According to r2SCAN, SrSnS2 (P4/mmm) (on the lattice of CaSnS2) has a lowest ω_opt(Γ) (< 0 if imaginary) of -110.6 cm⁻¹. According to r2SCAN, YCrF6 (R-3, rhombohedral) (remark: doubtful: two programs disagree under PBEsol) has an average volume per atom of 16.9 Å³ per atom. According to HSE12s, LiAgIn2Se2S2 (C2, monoclinic) has a hole effective mass mh* harmonically averaged over directions of 0.498 m_e, a Voigt–Reuss–Hill shear modulus of 16.88 GPa, a Hill-averaged Young's modulus of 44.79 GPa, a highest Γ-point phonon frequency of the simulation cell of 333.3 cm⁻¹, a mixing energy relative to LiAgIn2S4 and LiAgIn2Se4 in the I-4 structure of 3.874 meV/atom and a Poisson's ratio νH in the Hill approximation of 0.327. According to PBEsol, HfS2 (Fd-3m, cubic) has a lowest ω_opt(Γ) (< 0 if imaginary) of 49.91 cm⁻¹, an orientation-averaged phonon thermal conductivity at room temperature of 4.750 W/m·K and an average lattice thermal conductivity of the isotopically pure crystal at room temperature of 4.767 W/m·K. At the r2SCAN level, CaMg2Cu4 (I4/mmm) shows an average volume per atom of 16.8 Å³ per atom. At the r2SCAN level, AlBN2 (R3m) (+1.6% uniaxial strain along [0001]) shows an energy relative to the unstrained structure of 4.177 meV/atom and a uniaxial stress (+ tensile, − compressive) of 10.50 GPa. At the PBEsol level, Ti2VNi (P4/mmm) shows a bulk elastic modulus of 163 GPa. According to r²SCAN+D3(BJ)+SOC, Nb3B2 (P4/mbm, tetragonal) has a DOS within ~0.2 eV of EF of 0.266 states/eV per atom. According to r2SCAN, LaNbO4 (C2/m) has a calculated smallest valence-to-conduction band gap at the same k-point of 4.071 eV. In the lab, LaNbO4 (monoclinic fergusonite, C2/c) shows a band gap of 4.35 eV (powder, UV-vis diffuse reflectance). According to HSE06, Al6NP2As3 (P3m1, trigonal) has a calculated bandgap energy of 0.81 eV. At the BEEF-vdW level, Si4C3Ge (P-43m, cubic) (+1% biaxial strain in the (001) plane) shows an average volume per atom of 13.0 Å³ per atom. According to PBEsol, Li7O2Cl3 (I4/mmm, tetragonal) (at 1.5 GPa) has an average volume per atom of 12.0 Å³ per atom. According to rVV10, ZnSn3O4 (Pmm2, orthorhombic) has an average volume per atom of 18.4 Å³ per atom. According to HSE06, Hf2W3 (R-3m, rhombohedral) (remark: without LO-TO splitting) has an ω_max(Γ) of 187 cm⁻¹. At the PET-OMAD-S (machine-learned potential) level, PbCdSnTe3 (P3m1, trigonal) shows a lowest ω_opt(Γ) (< 0 if imaginary) of 51.09 cm⁻¹. At the optB86b-vdW level, Ge2BiGaSe5 (Cm, monoclinic) (remark: doubtful: it includes the strain energy of another functional's geometry) shows a formation energy from the elements of -0.27 eV per atom.